## wurtzite GaN in P63mc, +1.6% biaxial strain in the (10-10) plane
GFN1-xTB (tight binding) results
remark: without LO-TO splitting
top zone-centre optical mode: 441 1/cm
expt.: unstrained GaN (P63mc): highest zone-centre phonon = 692 cm⁻¹ (300 K, inelastic x-ray scattering)

## CsCl-type TiFe
EAM (force field) results
remark: without LO-TO splitting
top zone-centre optical mode: 267 1/cm

## Sb2SSeTe in R3m, -0.75% biaxial strain in the (0001) plane
PBE+D3(BJ) results
remark: without LO-TO splitting
top zone-centre optical mode: 234 1/cm

## Ga3P2As in P3m1, on the lattice of In3P2As
SevenNet-l3i5 (machine-learned potential) results
remark: without LO-TO splitting
top zone-centre optical mode: 273 1/cm

## SiO2 in I41/amd, -2.4% uniaxial strain along [100], other dimensions held
SevenNet-0+D3(BJ) (machine-learned potential) results
remark: without LO-TO splitting
top zone-centre optical mode: 988 1/cm
expt.: unstrained SiO2 (rutile (stishovite), P42/mnm): highest zone-centre phonon = 967 cm⁻¹ (Raman scattering)

## Li2NbSe2 in P-4m2, on the lattice of Li2CrSe2
PBEsol results
remark: without LO-TO splitting
top zone-centre optical mode: 406 1/cm

## TiNb2CN2 in P-3m1
PET-OMat-S (machine-learned potential) results
remark: without LO-TO splitting
top zone-centre optical mode: 618 1/cm

## magnesium tin nitride in R3m, +2% uniaxial strain along [0001]
PBE results
remark: without LO-TO splitting
top zone-centre optical mode: 637 1/cm

## Tl3BrI2 in P4/mmm
LDA results
remark: without LO-TO splitting
top zone-centre optical mode: 104 1/cm

## lithium bismuthate in R-3c
SevenNet-0+D3(BJ) (machine-learned potential) results
remark: without LO-TO splitting
top zone-centre optical mode: 600 1/cm

## AlCu2GaO4 in P-3m1
MACE-MPA-0 (machine-learned potential) results
remark: without LO-TO splitting
top zone-centre optical mode: 724 1/cm

## SnIn3 in Cmmm, -1.5% biaxial strain in the (010) plane
PBE results
remark: without LO-TO splitting
top zone-centre optical mode: 109 1/cm